BaCuP (P63/mmc): theory against experiment

Lattice constant a. Experiment gives 4.239 Å (X-ray diffraction). Calculations give 4.122 Å with DFT (PBEsol), 4.216 Å with DFT (PBE), 4.09 Å with DFT-LDA and 4.192 Å with r2SCAN meta-GGA.

Lattice constant c. Experiment gives 9.006 Å (X-ray diffraction). Calculations give 9.243 Å with DFT (PBE), 9.135 Å with DFT (PBEsol), 9.152 Å with DFT-LDA and 9.194 Å with r2SCAN meta-GGA.